DFT results

[hybrid DFT (HSE06)] CoCu7 [Fmmm, no. 69]: cell volume per atom = 12.1 A^3/atom
[DFT-PBEsol] HfZrNiSi3 [Amm2, no. 38]: cell volume per atom = 15.8 A^3/atom
[DFT (r2SCAN)] CdHgZn2Te4 [P3m1]: cell volume per atom = 31.9 A^3/atom
[PET-OMat-S (machine-learned potential)] SrAuCuGe2 [I-4m2]: cell volume per atom = 20.6 A^3/atom
[r²SCAN0] chalcopyrite copper indium diselenide [I-42d, no. 122]: cell volume per atom = 24.4 A^3/atom; vs lab value: volume = 24.26 Å³/atom (diffraction)
[hybrid DFT (HSE06)] TiSi3C4 [Cm, no. 8]: cell volume per atom = 11.0 A^3/atom
[MACE-MPA-0 (machine-learned potential)] wurtzite cadmium sulfide: cell volume per atom = 26.3 A^3/atom; vs lab value: volume = 25.12 Å³/atom (diffraction)
[DFT (r2SCAN)] LiAg2Ga3O6 [C2/m]: cell volume per atom = 11.6 A^3/atom
[DFT (LDA)] zirconia [P42/nmc, no. 137]: cell volume per atom = 10.8 A^3/atom; vs lab value: volume = 11.13 Å³/atom (diffraction)
[MACE-MPA-0 (machine-learned potential)] CdLa2PbO6 [R3, no. 146]: cell volume per atom = 15.9 A^3/atom
[PET-MAD-S 1.6 (machine-learned potential)] In3PAsSb [P3m1]: cell volume per atom = 29.5 A^3/atom
[DFT-PBEsol] MgAg2SiTe4 [I-42m, no. 121]: cell volume per atom = 30.4 A^3/atom
[hybrid DFT (HSE06)] LiCo2P2 [I4/mmm, no. 139]: cell volume per atom = 12.0 A^3/atom
[PET-OMAD-S (machine-learned potential)] MgHg5S5Se [Cm, no. 8]: cell volume per atom = 25.4 A^3/atom
[DFT-PBEsol] GeSSe [Cc, no. 9]: cell volume per atom = 25.3 A^3/atom
[MACE-MPA-0 (machine-learned potential)] Zn3Ge3P3Sb2As [Cm, no. 8]: cell volume per atom = 24.0 A^3/atom
[PET-OMat-S (machine-learned potential)] Li2ZnThTe4 [P2/m]: cell volume per atom = 28.5 A^3/atom
[MS0] V3Mo2Ru [P4/mmm]: cell volume per atom = 14.0 A^3/atom
[DFT (r2SCAN)] CsCaP [P4/nmm, no. 129], -1% biaxial strain in the (001) plane: cell volume per atom = 34.5 A^3/atom
[PET-OMat-S (machine-learned potential)] MnGaGe [P4/nmm, no. 129], -2.4% biaxial strain in the (100) plane: cell volume per atom = 14.8 A^3/atom
[DFT (r2SCAN)] B20 RuGe [P213], +1% uniaxial strain along [111]: cell volume per atom = 14.4 A^3/atom
[DFT (r2SCAN)] Zr2AlSb3 [P-4m2, no. 115]: cell volume per atom = 22.7 A^3/atom
[DFT-PBEsol] Ga2Al3As5 [Cm], -0.8% uniaxial strain along [100]: cell volume per atom = 22.7 A^3/atom
[hybrid DFT (HSE06)] MgZnSi2Sb4 [I-4, no. 82]: cell volume per atom = 28.9 A^3/atom